First-principles data

Task: estimate the DFT-PBEsol result for MnPt7 [No. 166].
Answer: Debye temperature Θ_D from the average sound velocity 284.1 K

Task: estimate the vdW-DF-cx result for LiIrSe2 [No. 164] (P = 4 GPa).
Answer: theoretical smallest direct gap 0.859 eV

Task: estimate the DFT (LDA) result for Si2H6Cl5SeTa [No. 36] (remark: doubtful: it includes the strain energy of another functional's geometry).
Answer: enthalpy of formation -0.67 eV atom⁻¹

Task: estimate the DFT-PBEsol result for Nb2VN3 [No. 8] (+2.4% axial strain in the [100] direction).
Answer: V/N 9.9 Å3/atom

Q: What does r2SCAN+SOC give for Ta2Mn3Al [No. 123]?
A: The theoretical energy gap is 0.00 eV.

Q: What does TM give for Ga7P2As4Sb [No. 160] (P = 4 GPa) (remark: doubtful: the cell isn't fully relaxed)?
A: The theoretical smallest direct gap is 0.136 eV.

Q: What does GW (G0W0 from r2SCAN) give for In2Ga2SnO8 [No. 12]?
A: The theoretical smallest direct gap is 3.215 eV.

Task: estimate the DFT (LDA) result for NaBaTiBiO6 [F-43m] (+1% biaxial strain in the (001) plane) (remark: doubtful).
Answer: electron effective mass 0.35 m_0

Q: What does SevenNet-l3i5 (machine-learned potential) give for ZrHfCrC [No. 187]?
A: The Voigt–Reuss–Hill shear modulus is 37.41 GPa, the Young's modulus (Voigt–Reuss–Hill average) is 102.9 GPa, the C11 is 205.6 GPa, the C12 is 103.2 GPa, the C13 is 115.1 GPa and the C33 is 160.7 GPa.

Task: estimate the r2SCAN+D3(BJ) result for SnTe2 [R-3m] (at 2 GPa).
Answer: D(E) averaged from about 0.2 eV below to about 0.2 eV above E_F 0.354 states/eV per atom

As measured, LaFeO3 (orthorhombic perovskite, Pnma) has a saturation moment per atom of 0.0088 μB (single crystal, in a saturating field, weak ferromagnetic moment of canted antiferromagnet).
Q: What does DFT (LDA) give for rhombohedral LaFeO3 [No. 167]?
A: The magnetization M is 0.79 Bohr magnetons per atom.

As measured, unstrained GeO2 (rutile, P42/mnm) has a band gap of 4.68 eV (10 K, optical absorption).
Q: What does DFT-HSE06 give for α-cristobalite GeO2 (-2% axial strain in the [100] direction)?
A: The theoretical energy gap is 5.57 eV.

Task: estimate the DFT-PBEsol result for HfGeS4 [No. 88].
Answer: enthalpy of formation -0.85 eV atom⁻¹

Task: estimate the DFT (LDA) result for C12H16Cl2AuN4O8 [No. 2].
Answer: V/N 9.0 Å3/atom

Q: What does r2SCANh give for Mg2SSe [No. 156]?
A: The theoretical smallest direct gap is 4.094 eV.

Task: estimate the vdW-DF2 result for CrPt5 [P4/mmm] (+1% biaxial strain in the (001) plane, other dimensions held) (remark: doubtful).
Answer: magnetization M 0.40 Bohr magnetons per atom